First-principles data

Compound & Symmetry & Case & Functional & Remark & Result & experiment \\
\hline
RuInNaH6 & P312, #149 & - & mTASK & - & calculated Eg 3.65 eV & - \\
B2 iron monosilicide & - & +3% equibiaxial strain in (001) & r2SCAN meta-GGA & doubtful & avg. Fermi velocity vF 1.602 10⁵ m/s & - \\
SrBa2SO6 & Fm-3m, #225 & at 4.5 gigapascals & DFT (PBEsol) & - & calculated lowest direct band-gap energy E_dir 3.961 eV & - \\
iridium(IV) oxide & Pa-3, #205 & - & r2SCAN meta-GGA & without LO-TO splitting & highest Γ-point phonon frequency 694 cm^-1 & IrO2 (rutile, P42/mnm): highest zone-centre phonon = 752 cm⁻¹ (Raman scattering) \\
SnInPd2 & P4/mmm, #123 & constrained to the Pd2InAl lattice & r2SCAN meta-GGA & - & calculated Eg 0.00 eV & - \\
gallium mononitride & - & applied [11-20]–[1-100] shear of +4.5% & HSE06 hybrid DFT & - & calculated Eg 3.05 eV & unstrained GaN (P63mc): band gap = 3.5 eV (bulk) \\
Al3AsSb2 & I-4m2, #119 & (001) biaxial strain, ε∥ = -3.6%, ε⊥ = 0 & r2SCAN meta-GGA & - & energy relative to the unstrained structure 33.35 meV per atom; ⟨σ∥⟩ (tension positive) -5.889 GPa & - \\
CsNbCl6 & R-3 & - & r²SCAN-L & - & calculated lowest direct band-gap energy E_dir 2.419 eV & - \\
CaBi2HfO6 & R3 & -2.4% biaxial strain in the (0001) plane & MACE-MPA-0 (machine-learned potential) & without LO-TO splitting & highest Γ-point phonon frequency 637 cm^-1 & - \\
SbBiTeSe2 & Cm, #8 & - & RS-DDH & - & calculated Eg 0.77 eV & SbBiTeSe2 (alloy, R-3m): band gap = 0.26 eV (5 K, onset of infrared transmittance) \\
Al2Co3W & P4/mmm, #123 & -1.5% equibiaxial strain in (001) & r²SCAN+rVV10 & - & V/N 11.5 Å3/atom & - \\
Mg6InAl & P4/mmm & - & PET-MAD-S 1.6 (machine-learned potential) & without LO-TO splitting & highest Γ-point phonon frequency 264 cm^-1 & - \\
AgCuAl2Te4 & I-42m & - & DFT (PBEsol) & - & effective mass of electrons 0.09 m_e & - \\
LiLaSTe & R-3m, #166 & +1.5% equibiaxial strain in (10-10) & DFT (PBEsol) & without LO-TO splitting & highest Γ-point phonon frequency 299 cm^-1 & - \\
ordered Ta0.5Nb0.5SiP & P4mm, #99 & - & r2SCAN meta-GGA & - & ρ0 × λ (∥ c) 38.57 10⁻¹⁶ Ω m² & - \\
AlCu2Ba & R-3m, #166 & uniaxial strain ∥ [0001]: +2.25% & DFT-LDA & - & calculated Eg 0.00 eV & - \\
cadmium diphosphate & C2/m, #12 & constrained to the Co2P2O7 lattice & HSE06 hybrid DFT & - & calculated lowest direct band-gap energy E_dir 6.409 eV & - \\
CuSrLiF6 & P312, #149 & uniaxial strain ∥ [1-100]: +0.75% & SevenNet-0 (machine-learned potential) & without LO-TO splitting & highest Γ-point phonon frequency 437 cm^-1 & - \\
HgBeZn2S2Se2 & P2 & - & MACE-MPA-0 (machine-learned potential) & - & E_f -0.61 eV atom⁻¹ & - \\
Sn4Ni3 & C2/m, #12 & applied [010]–[100] shear of +3.6% & r2SCAN meta-GGA & - & mean density of states in a window of roughly ±0.2 eV centred on EF 0.394 states/eV per atom; energy relative to the unstrained structure 3.801 meV per atom; stress in shear 1.876 GPa & - \\
calcium silicofluoride & Fm-3m, #225 & - & HSE06 hybrid DFT & - & lowest optical phonon frequency at Γ (imaginary shown as negative) 15.05 cm^-1 & - \\
YPdP & F-43m & - & TPSS & - & E_f -1.01 eV atom⁻¹ & - \\
PtZrHfS6 & Cm, #8 & - & rVV10 & - & E_f -1.24 eV atom⁻¹ & - \\
InZn2MgCa & I-4m2, #119 & - & r²SCAN+D4 & - & mean density of states in a window of roughly ±0.2 eV centred on EF 0.451 states/eV per atom & - \\